Calculated properties

## Ba2CeS4 (Pbam)
Boltzmann equation in r2SCAN+rVV10 results
off-diagonal share of the lattice thermal conductivity at 300 K from r2SCAN Boltzmann transport: 3.16 %
ratio of κL in the most conductive direction to that in the least conductive at 300 K (Boltzmann transport, r²SCAN): 1.68
lowest directional κL at 300 K (r2SCAN, phonon BTE): 3.04 W/mK
r2SCAN Boltzmann-equation mean phonon linewidth relative to frequency at 300 K: 1.46 %
isotropic average of the lattice thermal conductivity tensor at 300 K (Boltzmann transport, r2SCAN meta-GGA): 3.77 W/mK

## monoclinic lutetium oxide (C2/m, #12)
Boltzmann equation in r2SCAN results
off-diagonal share of the lattice thermal conductivity at 300 K from r2SCAN Boltzmann transport: 9.10 %
ratio of κL in the most conductive direction to that in the least conductive at 300 K (Boltzmann transport, r²SCAN): 1.38
lowest directional κL at 300 K (r2SCAN, phonon BTE): 4.38 W/mK
r2SCAN Boltzmann-equation mean phonon linewidth relative to frequency at 300 K: 2.99 %
Tr(κL)/3 (r2SCAN, T = 300 K): 5 W/mK
observed: Lu2O3 (cubic, Ia-3): thermal conductivity 12.5 W/(m K)

## wurtzite-derived Zn₂PN₃
Boltzmann equation in r2SCAN results
off-diagonal share of the lattice thermal conductivity at 300 K from r2SCAN Boltzmann transport: 0.64 %
ratio of κL in the most conductive direction to that in the least conductive at 300 K (Boltzmann transport, r²SCAN): 1.25
lowest directional κL at 300 K (r2SCAN, phonon BTE): 26.88 W/mK
r2SCAN Boltzmann-equation mean phonon linewidth relative to frequency at 300 K: 1.06 %
Tr(κL)/3 (r2SCAN, T = 300 K): 30.1 W/mK

## CdAcPO (R3̄m, #166)
Boltzmann equation in r2SCAN results
off-diagonal share of the lattice thermal conductivity at 300 K from r2SCAN Boltzmann transport: 2.00 %
κL,max/κL,min (r2SCAN, 300 K): 1.6
lattice thermal conductivity along the least conductive direction at 300 K (r2SCAN): 4.28 W/mK
mean relative phonon linewidth at 300 K (r2SCAN): 1.9 %
isotropic average of the lattice thermal conductivity tensor at 300 K (Boltzmann transport, r2SCAN meta-GGA): 6.04 W/mK

## Se₂S (C2, #5)
Boltzmann equation in r2SCAN+rVV10 results
remark: relaxed again to a volume 9% smaller than its try's
off-diagonal share of the lattice thermal conductivity at 300 K from r2SCAN Boltzmann transport: 14.81 %
ratio of κL in the most conductive direction to that in the least conductive at 300 K (Boltzmann transport, r²SCAN): 4.30
lowest directional κL at 300 K (r2SCAN, phonon BTE): 0.52 W/mK
r2SCAN Boltzmann-equation mean phonon linewidth relative to frequency at 300 K: 4.02 %
isotropic average of the lattice thermal conductivity tensor at 300 K (Boltzmann transport, r2SCAN meta-GGA): 1.11 W/mK

## ZnCu₂SiTeSe₃ (Cm, #8)
Boltzmann equation in r2SCAN results
off-diagonal share of the lattice thermal conductivity at 300 K from r2SCAN Boltzmann transport: 2.02 %
κL,max/κL,min (r2SCAN, 300 K): 1.1
lattice thermal conductivity along the least conductive direction at 300 K (r2SCAN): 5.11 W/mK
mean relative phonon linewidth at 300 K (r2SCAN): 2.1 %
isotropic average of the lattice thermal conductivity tensor at 300 K (Boltzmann transport, r2SCAN meta-GGA): 5.25 W/mK

## Ga₂ZnGeN₄ (I4̄, #82)
Boltzmann equation in r2SCAN results
off-diagonal share of the lattice thermal conductivity at 300 K from r2SCAN Boltzmann transport: 0.14 %
ratio of κL in the most conductive direction to that in the least conductive at 300 K (Boltzmann transport, r²SCAN): 1.03
lowest directional κL at 300 K (r2SCAN, phonon BTE): 85.72 W/mK
r2SCAN Boltzmann-equation mean phonon linewidth relative to frequency at 300 K: 0.32 %
isotropic average of the lattice thermal conductivity tensor at 300 K (Boltzmann transport, r2SCAN meta-GGA): 87.23 W/mK
mean phonon thermal conductivity κph at 300 K and 20 nm grain size calculated with the r2SCAN functional: 10.8 W/mK

## α-gallium oxide
Boltzmann equation in r2SCAN results
off-diagonal share of the lattice thermal conductivity at 300 K from r2SCAN Boltzmann transport: 3.51 %
ratio of κL in the most conductive direction to that in the least conductive at 300 K (Boltzmann transport, r²SCAN): 1.19
lowest directional κL at 300 K (r2SCAN, phonon BTE): 14.19 W/mK
mean relative phonon linewidth at 300 K (r2SCAN): 2.0 %
isotropic average of the lattice thermal conductivity tensor at 300 K (Boltzmann transport, r2SCAN meta-GGA): 15.11 W/mK
observed: Ga2O3 (β, C2/m): thermal conductivity 21 W/(m K)

## RuSi₂ (Cmce, #64)
Boltzmann equation in r2SCAN results
off-diagonal share of the lattice thermal conductivity at 300 K from r2SCAN Boltzmann transport: 2.39 %
ratio of κL in the most conductive direction to that in the least conductive at 300 K (Boltzmann transport, r²SCAN): 1.14
lowest directional κL at 300 K (r2SCAN, phonon BTE): 18.79 W/mK
r2SCAN Boltzmann-equation mean phonon linewidth relative to frequency at 300 K: 0.38 %
isotropic average of the lattice thermal conductivity tensor at 300 K (Boltzmann transport, r2SCAN meta-GGA): 19.93 W/mK
mean phonon thermal conductivity κph at 300 K and 50 nm grain size calculated with the r2SCAN functional: 8.9 W/mK

## PdSm₂BaO₅ (P4/mbm, #127)
Boltzmann equation in r2SCAN results
off-diagonal share of the lattice thermal conductivity at 300 K from r2SCAN Boltzmann transport: 13.00 %
ratio of κL in the most conductive direction to that in the least conductive at 300 K (Boltzmann transport, r²SCAN): 1.20
lowest directional κL at 300 K (r2SCAN, phonon BTE): 3.04 W/mK
mean relative phonon linewidth at 300 K (r2SCAN): 2.8 %
Tr(κL)/3 (r2SCAN, T = 300 K): 3.24 W/mK

## tetragonal germanium dioxide
Boltzmann equation in r2SCAN results
off-diagonal share of the lattice thermal conductivity at 300 K from r2SCAN Boltzmann transport: 0.56 %
ratio of κL in the most conductive direction to that in the least conductive at 300 K (Boltzmann transport, r²SCAN): 1.60
lattice thermal conductivity along the least conductive direction at 300 K (r2SCAN): 39.0 W/mK
r2SCAN Boltzmann-equation mean phonon linewidth relative to frequency at 300 K: 0.86 %
isotropic average of the lattice thermal conductivity tensor at 300 K (Boltzmann transport, r2SCAN meta-GGA): 46.76 W/mK
observed: GeO2 (P42/mnm): thermal conductivity 52.9 W/(m K) (film, 1100 nm, along c, 300 K, time-domain thermoreflectance)

## orthorhombic magnesium silicon nitride
Boltzmann equation in r2SCAN+rVV10 results
off-diagonal share of the lattice thermal conductivity at 300 K from r2SCAN Boltzmann transport: 0.53 %
ratio of κL in the most conductive direction to that in the least conductive at 300 K (Boltzmann transport, r²SCAN): 1.15
lowest directional κL at 300 K (r2SCAN, phonon BTE): 54.49 W/mK
r2SCAN Boltzmann-equation mean phonon linewidth relative to frequency at 300 K: 0.40 %
isotropic average of the lattice thermal conductivity tensor at 300 K (Boltzmann transport, r2SCAN meta-GGA): 59.64 W/mK
r²SCAN+rVV10 κl,avg at T = 300 K and grain size d = 20 nm: 10.6 W/mK
observed: thermal conductivity 23 W/(m K) (polycrystal, 300 K)

## zircon (ZrSiO₄)
Boltzmann equation in r2SCAN results
off-diagonal share of the lattice thermal conductivity at 300 K from r2SCAN Boltzmann transport: 2.00 %
ratio of κL in the most conductive direction to that in the least conductive at 300 K (Boltzmann transport, r²SCAN): 1.20
lowest directional κL at 300 K (r2SCAN, phonon BTE): 20.20 W/mK
r2SCAN Boltzmann-equation mean phonon linewidth relative to frequency at 300 K: 0.90 %
isotropic average of the lattice thermal conductivity tensor at 300 K (Boltzmann transport, r2SCAN meta-GGA): 21.52 W/mK
observed: thermal conductivity 0.05 W/(cm K) (zircon, ceramic)

## CaNaI₃ (Fddd, #70)
Boltzmann equation in r2SCAN results
off-diagonal share of the lattice thermal conductivity at 300 K from r2SCAN Boltzmann transport: 21.00 %
ratio of κL in the most conductive direction to that in the least conductive at 300 K (Boltzmann transport, r²SCAN): 1.51
lowest directional κL at 300 K (r2SCAN, phonon BTE): 0.43 W/mK
r2SCAN Boltzmann-equation mean phonon linewidth relative to frequency at 300 K: 5.90 %
Tr(κL)/3 (r2SCAN, T = 300 K): 0.53 W/mK

## AlGaN₂ (P3m1, #156)
Boltzmann equation in r2SCAN results
off-diagonal share of the lattice thermal conductivity at 300 K from r2SCAN Boltzmann transport: 0.00 %
ratio of κL in the most conductive direction to that in the least conductive at 300 K (Boltzmann transport, r²SCAN): 1.61
lowest directional κL at 300 K (r2SCAN, phonon BTE): 132.79 W/mK
r2SCAN Boltzmann-equation mean phonon linewidth relative to frequency at 300 K: 0.30 %
Tr(κL)/3 (r2SCAN, T = 300 K): 186.4 W/mK

## vanadium monosulfide (P6₃/mmc, #194)
Boltzmann equation in r2SCAN results
off-diagonal share of the lattice thermal conductivity at 300 K from r2SCAN Boltzmann transport: 0.73 %
mean relative phonon linewidth at 300 K (r2SCAN): 0.8 %

## AlBeSiO₃N (P6₃/m, #176)
Boltzmann equation in r2SCAN results
off-diagonal share of the lattice thermal conductivity at 300 K from r2SCAN Boltzmann transport: 3.00 %
ratio of κL in the most conductive direction to that in the least conductive at 300 K (Boltzmann transport, r²SCAN): 3.93
lowest directional κL at 300 K (r2SCAN, phonon BTE): 24.92 W/mK
r2SCAN Boltzmann-equation mean phonon linewidth relative to frequency at 300 K: 0.40 %
isotropic average of the lattice thermal conductivity tensor at 300 K (Boltzmann transport, r2SCAN meta-GGA): 49.27 W/mK
mean phonon thermal conductivity κph at 300 K and 20 nm grain size calculated with the r2SCAN functional: 12.8 W/mK

## VAlTe₂O₈ (P2₁/c, #14)
Boltzmann equation in r2SCAN+D4 results
off-diagonal share of the lattice thermal conductivity at 300 K from r2SCAN Boltzmann transport: 15.00 %
isotropic average of the lattice thermal conductivity tensor at 300 K (Boltzmann transport, r2SCAN meta-GGA): 3.16 W/mK
mean fractional phonon linewidth ⟨Γ/ω⟩ at T = 300 K from vdW-corrected r²SCAN: 1.9 %
lowest directional κL at 300 K (r2SCAN, phonon BTE): 2.09 W/mK
r2SCAN+rVV10 anisotropy ratio (max/min) of the lattice thermal conductivity at 300 K: 1.8

## Nb₂TaLiNa₂O₆ (Cmcm, #63)
Boltzmann equation in r2SCAN results
off-diagonal share of the lattice thermal conductivity at 300 K from r2SCAN Boltzmann transport: 4.16 %
mean relative phonon linewidth at 300 K (r2SCAN): 1.3 %
isotropic average of the lattice thermal conductivity tensor at 300 K (Boltzmann transport, r2SCAN meta-GGA): 12.67 W/mK

## AuSbTe (P-1)
Boltzmann equation in r2SCAN+rVV10 results
off-diagonal share of the lattice thermal conductivity at 300 K from r2SCAN Boltzmann transport: 1.68 %
r2SCAN Boltzmann-equation mean phonon linewidth relative to frequency at 300 K: 1.26 %

## ScAsTe (Pnma, #62)
Boltzmann equation in r2SCAN results
off-diagonal share of the lattice thermal conductivity at 300 K from r2SCAN Boltzmann transport: 3.61 %
ratio of κL in the most conductive direction to that in the least conductive at 300 K (Boltzmann transport, r²SCAN): 1.70
lowest directional κL at 300 K (r2SCAN, phonon BTE): 3.39 W/mK
r2SCAN Boltzmann-equation mean phonon linewidth relative to frequency at 300 K: 1.08 %
Tr(κL)/3 (r2SCAN, T = 300 K): 4.5 W/mK

## Al₃InAs₄ (Pmn2₁, #31)
Boltzmann equation in r2SCAN+rVV10 results
off-diagonal share of the lattice thermal conductivity at 300 K from r2SCAN Boltzmann transport: 0.51 %
ratio of κL in the most conductive direction to that in the least conductive at 300 K (Boltzmann transport, r²SCAN): 1.18
lowest directional κL at 300 K (r2SCAN, phonon BTE): 21.61 W/mK
r2SCAN Boltzmann-equation mean phonon linewidth relative to frequency at 300 K: 0.36 %
isotropically averaged lattice contribution to the thermal conductivity at 300 K (vdW-corrected r2SCAN): 23.8 W/mK

## cristobalite-like germanium diselenide (I4̄2d, #122)
Boltzmann equation in r2SCAN+rVV10 results
off-diagonal share of the lattice thermal conductivity at 300 K from r2SCAN Boltzmann transport: 2.00 %
ratio of κL in the most conductive direction to that in the least conductive at 300 K (Boltzmann transport, r²SCAN): 1.57
lowest directional κL at 300 K (r2SCAN, phonon BTE): 3.02 W/mK
r2SCAN Boltzmann-equation mean phonon linewidth relative to frequency at 300 K: 0.90 %
isotropically averaged lattice contribution to the thermal conductivity at 300 K (vdW-corrected r2SCAN): 3.6 W/mK

## Al₂MgSiN₄ (I4̄2m, #121)
Boltzmann equation in r2SCAN results
off-diagonal share of the lattice thermal conductivity at 300 K from r2SCAN Boltzmann transport: 0.15 %
ratio of κL in the most conductive direction to that in the least conductive at 300 K (Boltzmann transport, r²SCAN): 1.06
lowest directional κL at 300 K (r2SCAN, phonon BTE): 118.72 W/mK
mean relative phonon linewidth at 300 K (r2SCAN): 0.2 %
isotropic average of the lattice thermal conductivity tensor at 300 K (Boltzmann transport, r2SCAN meta-GGA): 123.28 W/mK

## TlAuGeTe3 (I422)
Boltzmann equation in r2SCAN results
off-diagonal share of the lattice thermal conductivity at 300 K from r2SCAN Boltzmann transport: 37.00 %
ratio of κL in the most conductive direction to that in the least conductive at 300 K (Boltzmann transport, r²SCAN): 1.10
r2SCAN Boltzmann-equation mean phonon linewidth relative to frequency at 300 K: 4.90 %
Tr(κL)/3 (r2SCAN, T = 300 K): 0.28 W/mK

## Bi₂CaO₄ (C2/m, #12)
Boltzmann equation in r2SCAN+rVV10 results
off-diagonal share of the lattice thermal conductivity at 300 K from r2SCAN Boltzmann transport: 6.92 %
ratio of κL in the most conductive direction to that in the least conductive at 300 K (Boltzmann transport, r²SCAN): 2.33
lowest directional κL at 300 K (r2SCAN, phonon BTE): 2.72 W/mK
r2SCAN Boltzmann-equation mean phonon linewidth relative to frequency at 300 K: 3.27 %
isotropically averaged lattice contribution to the thermal conductivity at 300 K (vdW-corrected r2SCAN): 4.1 W/mK

## Ta₇BiO₁₉ (P6̄c2, #188)
Boltzmann equation in r2SCAN results
off-diagonal share of the lattice thermal conductivity at 300 K from r2SCAN Boltzmann transport: 50.54 %
mean relative phonon linewidth at 300 K (r2SCAN): 6.8 %

## In₂TlKTeSe₃ (P4/mbm, #127)
Boltzmann equation in r2SCAN+rVV10 results
off-diagonal share of the lattice thermal conductivity at 300 K from r2SCAN Boltzmann transport: 25.00 %
ratio of κL in the most conductive direction to that in the least conductive at 300 K (Boltzmann transport, r²SCAN): 1.53
lowest directional κL at 300 K (r2SCAN, phonon BTE): 0.49 W/mK
r2SCAN Boltzmann-equation mean phonon linewidth relative to frequency at 300 K: 3.90 %
isotropic average of the lattice thermal conductivity tensor at 300 K (Boltzmann transport, r2SCAN meta-GGA): 0.58 W/mK

## Be₂MgCl₆ (I4̄2d, #122)
Boltzmann equation in r2SCAN results
off-diagonal share of the lattice thermal conductivity at 300 K from r2SCAN Boltzmann transport: 20.13 %
ratio of κL in the most conductive direction to that in the least conductive at 300 K (Boltzmann transport, r²SCAN): 1.12
lowest directional κL at 300 K (r2SCAN, phonon BTE): 1.13 W/mK
r2SCAN Boltzmann-equation mean phonon linewidth relative to frequency at 300 K: 3.00 %
Tr(κL)/3 (r2SCAN, T = 300 K): 1.22 W/mK

## Sn₅TeS₄ (Cmc2₁, #36)
Boltzmann equation in r2SCAN+rVV10 results
off-diagonal share of the lattice thermal conductivity at 300 K from r2SCAN Boltzmann transport: 7.92 %
r2SCAN Boltzmann-equation mean phonon linewidth relative to frequency at 300 K: 2.66 %
isotropic average of the lattice thermal conductivity tensor at 300 K (Boltzmann transport, r2SCAN meta-GGA): 1.66 W/mK

## InGa3S4 (Cmce)
Boltzmann equation in r2SCAN+rVV10 results
off-diagonal share of the lattice thermal conductivity at 300 K from r2SCAN Boltzmann transport: 1.00 %
r2SCAN+rVV10 anisotropy ratio (max/min) of the lattice thermal conductivity at 300 K: 8.6
lattice thermal conductivity along the least conductive direction at 300 K (dispersion-corrected r2SCAN): 1.98 W/mK
mean fractional phonon linewidth ⟨Γ/ω⟩ at T = 300 K from vdW-corrected r²SCAN: 0.6 %
isotropic average of the lattice thermal conductivity tensor at 300 K (Boltzmann transport, r2SCAN meta-GGA): 11.79 W/mK

## RhNbGe (P6̄2m, #189)
Boltzmann equation in r2SCAN+rVV10 results
off-diagonal share of the lattice thermal conductivity at 300 K from r2SCAN Boltzmann transport: 5.88 %
r2SCAN Boltzmann-equation mean phonon linewidth relative to frequency at 300 K: 1.61 %